DFT results

When orthorhombic Ru5NiGe3Si3 (Imm2) ([010] axis strained uniaxially by +1.6%) is calculated with PBEsol, the volume is 12.9 Å³/atom.
When hexagonal Ca2Sc2CAs2 (P-6m2) ([0001] axis strained uniaxially by +3.6%) is calculated with PBEsol, the volume is 23.1 Å³/atom.
As measured, PtFe (P4/mmm) has a volume of 13.70 Å³/atom (diffraction). We ran PBE on cubic PtFe (Pm-3m) (remark: not the ground state) and found that its volume is 14.3 Å³/atom.
When HfZrV2Si4 (Pmm2) is calculated with r2SCAN, the volume is 15.6 Å³/atom.
When monoclinic Ga2AlSbAs2 (Cm) is calculated with LDA, the volume is 24.0 Å³/atom.
When tetragonal LaNi2Cd4 (P42/mnm) is calculated with PBE, the volume is 20.4 Å³/atom.
When rhombohedral Li2Ag4ZnPb (R-3m) (ε_biax = -3.6% in the (0001) plane) is calculated with PBE, the volume is 17.4 Å³/atom.
Experimentally, In2O3 (R-3c) has a volume of 12.61 Å³/atom (diffraction). We ran PBEsol on In2O3 (P-3m1) and found that its volume is 12.4 Å³/atom.
When orthorhombic TiNbRu4IrAl3 (Amm2) is calculated with PET-OMAD-S (machine-learned potential), the volume is 13.9 Å³/atom.
In experiments on C (P63/mmc) at ambient pressure, the volume is 5.66 Å³/atom (diffraction). We ran GFN1-xTB (tight binding) on lonsdaleite (C) (P63/mmc) (at 6 GPa) and found that its volume is 5.5 Å³/atom.
We ran PET-MAD-S 1.6 (machine-learned potential) on Pb2BiTaO6 (Fm-3m) and found that its volume is 15.4 Å³/atom.
We ran PET-MAD-S 1.6 (machine-learned potential) on InAlP2 (P3m1) (P3m1 order with 17% unlike pairs) and found that its volume is 23.1 Å³/atom.
We ran PBEsol on TaSbO5 (Amm2) and found that its volume is 13.8 Å³/atom.
When orthorhombic RuTiO4 (Cmmm) is calculated with PBE, the volume is 10.8 Å³/atom.
We ran rigid-ion Morse (force field) on trigonal ordered Mg0.5Zn0.5O (P3m1) (ε_biax = -1% in the (0001) plane) and found that its volume is 11.8 Å³/atom.
We ran PBE on tetragonal ZrCoAs (P-42m) and found that its volume is 17.3 Å³/atom.
We ran PBE on rhombohedral KLiBr3 (R-3c) and found that its volume is 29.0 Å³/atom.
When 2H-MoSe2 (pressurized to 1 GPa) is calculated with LDA, the volume is 19.0 Å³/atom.
When Pt2Co2GeSi3 (Pm) is calculated with MACE-MPA-0 (machine-learned potential), the volume is 13.8 Å³/atom.
In the lab, Al (Fm-3m) shows a volume of 16.41 Å³/atom (diffraction). When hcp Al (P63/mmc) is calculated with EAM (force field), the volume is 16.8 Å³/atom.
We ran Tersoff (force field) on zincblende Si0.5Ge0.5 (ε_biax = +1.6% in the (110) plane) and found that its volume is 21.8 Å³/atom.
When HfZrGe2O8 (I-4m2) is calculated with MACE-MPA-0 (machine-learned potential), the volume is 12.0 Å³/atom.
We ran PET-MAD-S 1.6+D3(BJ) (machine-learned potential) on monoclinic YInN2 (Cm) (ε_biax = +3.6% in the (010) plane) and found that its volume is 14.1 Å³/atom.
When rhombohedral CSi3 (R3) is calculated with PET-OMat-S (machine-learned potential), the volume is 14.9 Å³/atom.